Computed values

Calculations on MoAu [Pmmn, orthorhombic] with rMS-RPBEl yield a volume of 16 Å3/atom. With HSE06, we obtain for Hf$_2$NbAs [P4/mmm, tetragonal] a calculated E$_g$ of 0.0 eV. With HSE12s, we obtain for ScPt$_2$Ga [I4/mmm, tetragonal] a N(E) within ~0.2 eV of E$_F$ of 0.136 states/eV per atom. With HSE03, we obtain for HgCd$_2$SSe$_2$ [Cm, monoclinic] a calculated E$_g$ of 0.6 eV. With PBEsol+SOC, we obtain for V4Cr [I4/m] a N(E) within ~0.2 eV of E$_F$ of 1.425 states/eV per atom. Calculations on Ga2O3 [Ia-3] with LC-ωPBE+SOC yield a volume of 10 Å3/atom. Experimentally, Ga2O3 (C2/m) has a volume of 10.44 Å³/atom (273 K, diffraction). Calculations on Pt$_4$Pd$_5$Au$_3$ [Cm, monoclinic] with PBEsol yield a N(E) within ~0.4 eV of E$_F$ of 1.245 states/eV per atom, a Hill shear modulus of 55.83 GPa, a VRH-averaged elastic modulus E of 154.7 GPa, a highest zone-center phonon frequency of the computed cell of 213.0 cm^-1, a Poisson's ratio ν$_H$ in the Hill approximation of 0.385 and an isotropic aggregate V$_P$ of 4.160 km s⁻¹. Calculations on InAlO$_3$ [R3c, rhombohedral] with PBEsol yield a volume of 10 Å3/atom.